DFT results

With DFT-HSE06, we obtain for La$_{3}$MgO (space group Pm-3m) (at p = 1 GPa) a calculated electronic band gap of 0.00 eV.

With DFT-PBEsol, we obtain for TaMnPd6 (space group P4/mmm) a magnetization M of 0.56 μB/atom.

Calculations on Co10CuRu (space group Cm) with PET-OMat-S (machine-learned potential) yield a cell volume per atom of 11.2 Å³/atom.

Calculations on CaNi2GeSi (space group P4/nmm) with DFT-HSE06 yield a cell volume per atom of 15.5 Å³/atom.

Calculations on MgZrZn (space group P4/nmm) with DFT-r2SCAN yield a cell volume per atom of 19.5 Å³/atom.

With DFT-PBEsol, we obtain for Rh4Fe (space group R-3m) (at 8 GPa) a cell parameter a of 2.632 Å, a c lattice constant of 31.91 Å, a mass per unit volume of 12.17 g/cm3, an average nearest-neighbor distance ⟨d$_{NN}$⟩ of 2.576 Å, a distance from rhodium to the closest atom in its first coordination shell of 2.539 Å and a distance from Rh to its farthest first-shell neighbor of 2.677 Å.

Calculations on Ba2Cu3 (space group R-3m) with MACE-MPA-0 (machine-learned potential) yield a heat of formation of 0.04 eV per atom.

Calculations on GaSb$_{3}$S$_{3}$Te$_{3}$ (space group Pm) (ε_[010] = -1.5%, uniaxial) with rev-vdW-DF2 yield an energy relative to the unstrained structure of 1.483 meV atom⁻¹ and a stress along the uniaxial loading direction (positive for tension) of -1.055 GPa.

Calculations on A15 SnZr$_{3}$ with r²SCAN-L yield a cell volume per atom of 22.4 Å³/atom. Experiment gives SnZr3 (Pm-3n) a volume of 22.31 Å³/atom (diffraction).

Calculations on SnIn$_{2}$Te (space group I-42d) with SevenNet-l3i5 (machine-learned potential) (remark: without LO-TO splitting) yield a highest optical phonon frequency at Γ of 181 cm-1.

With HSE06+D3, we obtain for CFN (space group Pmmn) (at p = 1.5 GPa) a calculated electronic band gap of 7.07 eV.

With GFN1-xTB (tight binding), we obtain for Mo3WSe8 (space group Cm) (remark: doubtful: it relaxed to a cell whose proportions differ from the given one's by over 8%) a cell volume per atom of 19.6 Å³/atom.

With PET-OMat-S (machine-learned potential), we obtain for Sn$_{3}$Pd (space group Pmmn) (remark: doubtful: it relaxed to a cell whose proportions differ from the given one's by over 8%) a heat of formation of -0.22 eV per atom.

Calculations on La$_{4}$AsS$_{7}$ (space group P-4m2) with DFT-r2SCAN yield a bulk elastic modulus of 83 GPa.

With DFT-r2SCAN, we obtain for AgRu$_{9}$Fe$_{2}$ (space group P4/mmm) (remark: doubtful) a heat of formation of 0.31 eV per atom.

Calculations on Ni$_{2}$RhIr$_{7}$ (space group P3m1) (ε_[0001] = -3%, uniaxial) with MACE-MPA-0 (machine-learned potential) yield a cell volume per atom of 13.6 Å³/atom.

With DFT (LDA), we obtain for Mn4SiC2As (space group P-6m2) (remark: not the ground state; doubtful) a lowest ω$_{opt}$(Γ) (< 0 if imaginary) of 78.59 cm-1.

With DFT-HSE06, we obtain for Cu2AgIn4 (space group R-3m) (remark: without LO-TO splitting) a highest optical phonon frequency at Γ of 180 cm-1.

Calculations on BiY$_{4}$Sb$_{3}$ (space group Cmmm) with MACE-MPA-0 (machine-learned potential) yield a cell volume per atom of 30.5 Å³/atom.

Calculations on PbTe3 (space group P4/nmm) with MACE-MPA-0 (machine-learned potential) yield a cell volume per atom of 34.0 Å³/atom.

With DFT-PBEsol, we obtain for Ni7Li3 (space group C2/m) a cell volume per atom of 10.5 Å³/atom.

With DFT-r2SCAN, we obtain for IrSbTe (space group P2$_{1}$/c) (remark: doubtful: two programs disagree under PBEsol) a heat of formation of -0.50 eV per atom.

Calculations on post-perovskite Fe2O3 (space group Cmcm) (+2.4% biaxial strain in the (010) plane, other dimensions held) with PBEsol+DMFT yield a largest long-lived d-shell local moment in the paramagnetic state of 4.763 Bohr magnetons and a maximum equal-time d-shell moment of 4.785 Bohr magnetons.

With r²SCAN+rVV10, we obtain for Ge$_{3}$S$_{2}$Te$_{4}$ (space group P3m1) (+0.5% isotropic strain within the (0001) plane) a cell parameter a of 3.686 Å, a c lattice constant of 19.53 Å, a mass per unit volume of 5.728 g/cm3, an average nearest-neighbor distance ⟨d$_{NN}$⟩ of 2.660 Å, a distance from germanium to the closest atom in its first coordination shell of 2.499 Å and a distance from Ge to its farthest first-shell neighbor of 2.783 Å.

With DFT-HSE06, we obtain for Cu$_{2}$NiTi (space group P2$_{1}$/m) (+1% isotropic strain within the (001) plane) an average DOS within approximately ±0.2 eV of the Fermi level of 0.302 states/eV per atom, an energy relative to the unstrained structure of 1.925 meV atom⁻¹ and a mean in-plane stress σ$_{∥}$ (positive = tensile) of 2.520 GPa.

Calculations on L11 CuPt (space group R-3m) with EAM (force field) yield a c$_{44}$ of 44.91 GPa, a Poisson's ratio (Voigt–Reuss–Hill average) of 0.379, an isotropic aggregate V$_{P}$ of 3.912 km s⁻¹, a v$_{t}$ (polycrystal) of 1.724 km s⁻¹ and a Debye temperature Θ$_{D}$ from the average sound velocity of 247.6 K. In the lab, it shows a Debye temperature of 314 K (from the low-temperature heat capacity, on a sample with 50.44 at.% Pt).

Calculations on ZnSnPb$_{2}$Te$_{4}$ (space group P4/mmm) (at p = 4 GPa) with DFT-r2SCAN yield an average DOS within approximately ±0.2 eV of the Fermi level of 0.168 states/eV per atom.

Calculations on a free-standing 2D crystal of ScSbSe$_{3}$ (isotropic in-plane strain of +0.8%) with LAK (remark: doubtful) yield an electron affinity (EA) of 5.18 eV.

Calculations on NiSc$_{3}$ (space group Cmcm) with DFT-r2SCAN yield a heat of formation of -0.26 eV per atom.

With PET-OMat-S (machine-learned potential), we obtain for Cu$_{10}$Pd$_{4}$CoFe (space group C2/m) a lowest ω$_{opt}$(Γ) (< 0 if imaginary) of 75.86 cm-1.

Calculations on beta-tantalum heminitride (ε_[1-100] = -2.4%, uniaxial) with DFT-HSE06 yield an average DOS within approximately ±0.2 eV of the Fermi level of 0.274 states/eV per atom and a stress along the uniaxial loading direction (positive for tension) of -9.518 GPa.

Calculations on Al$_{4}$CoFeO$_{8}$ (space group F-43m) (in the CdCoAl$_{4}$O$_{8}$ lattice) with revTPSS yield an average DOS within approximately ±0.4 eV of the Fermi level of 0.254 states/eV per atom, a spin polarisation near the Fermi level of -99.99 % and a maximum atom-resolved spin moment of 3.518 Bohr magnetons.